Calculated properties

[LDA] triclinic WCuO₄ in P1̄ (remark: doubtful): net spin moment = 0.0 μB per atom
[optB88-vdW] MoReS2Te2 in P3m1, -1.5% biaxial strain in the (0001) plane: theoretical E_gap = 0.0 eV
[PBE] ordered NiZr₀.₅Ti₀.₅O₃ in R3: net spin moment = 0.4 μB per atom
[rVV10] rock-salt SnSe: formation energy = -0.5 eV per atom; vs observed: SnSe (Pnma): formation enthalpy -88.7 kJ/mol
[PBEsol] Al₃Ge₂ in P4/mbm (remark: doubtful): electronic DOS in a window of about ±0.2 eV centered on the Fermi energy = 0.435 states/eV per atom
[non-SCC DFTB (tight binding)] 2H-SiC in P6₃mc, -1.5% uniaxial strain along [0001] (remark: without LO-TO splitting): maximum zone-center phonon frequency (no LO-TO splitting) = 861 cm⁻¹; vs observed: unstrained SiC (3-layer polytype, F-43m): highest zone-centre phonon 795 cm⁻¹ (Raman)
[PBE+U] Li6V7O14 in P-1: maximum local spin moment = 1.840 Bohr magnetons
[r²SCAN] orthorhombic ZnSiN2 in Pna21: electron effective mass = 0.34 m_e
[PBEsol] NiCo₄Hf₅ in P4/mmm, +3% biaxial strain in the (001) plane, other dimensions held: mean NN distance = 2.743 Å, shortest Co–neighbor distance in the first coordination shell = 2.738 Å, longest Co bond length in the first coordination shell = 2.749 Å
[PBEsol] V2Te3 in R-3, -1% biaxial strain in the (0001) plane: electronic DOS in a window of about ±0.2 eV centered on the Fermi energy = 1.085 states/eV per atom, spin polarization ratio near the Fermi energy = 77.92 %, maximum local spin moment = 1.978 Bohr magnetons
[PBE] NiPtGeSi in Pm, +0.75% uniaxial strain along [010]: length of lattice vector a = 4.989 Å, unit-cell edge length b = 3.427 Å, c = 6.678 Å, calculated density = 10.31 g/cc, mean NN distance = 2.422 Å, shortest Pt–neighbor distance in the first coordination shell = 2.457 Å
[AM05] PtS₂, nanosheet, on the lattice of PtSe2: IP = 6.1 eV
[PET-OMat-S (machine-learned potential)] La₂MgS₄ in Fd3̄m: cell volume per atom = 28 A^3/atom
[r²SCAN] L10 VIr in P4/mmm, +1.5% biaxial strain in the (001) plane (remark: doubtful): ΔE vs. the undeformed cell = 8.806 meV atom⁻¹
[PBEsol] ordered In₀.₅Ga₀.₅P₀.₅As₀.₅ in P3m1: length of lattice vector a = 4.068 Å, c = 6.705 Å, calculated density = 5.018 g/cc, mean NN distance = 2.431 Å
[PBEsol] CuPbO2, sheet: formation energy = -0.8 eV per atom
[PW91] AuRbSe in Cmcm: electron effective mass = 0.62 m_e
[PBEsol] SnTi₂PbO₆ in P4/mmm: length of lattice vector a = 3.912 Å, c = 7.822 Å, calculated density = 7.182 g/cc, mean NN distance = 2.114 Å
[non-SCC DFTB (tight binding)] alpha-cristobalite SiO₂ in P4₁2₁2, +1.5% biaxial strain in the (001) plane: cell volume per atom = 14 A^3/atom; vs observed: unstrained SiO2 (P41212): volume 14.35 Å³/atom (diffraction)
[PBEsol] Sn2Al in I4/mmm, -1.5% uniaxial strain along [110]: electronic DOS in a window of about ±0.2 eV centered on the Fermi energy = 0.558 states/eV per atom
[PET-MAD-S 1.6 (machine-learned potential)] AlGaTe₃ in C2/m: lowest Γ-point phonon frequency excluding acoustic modes (imaginary reported as negative) = -42.26 cm⁻¹
[r²SCAN] GaIn₂NAs₂ in P3m1 (remark: doubtful: it includes the strain energy of another functional's geometry): formation energy = 0.0 eV per atom
[HSE06] TlInNb2S4Se4, sheet (remark: doubtful: the step to a band edge, which was taken from another method's bands, may not hold here): theoretical E_gap = 0.0 eV
[PBE+U] Fe₆SiO₈ in P6₃mc: net spin moment = 0.0 μB per atom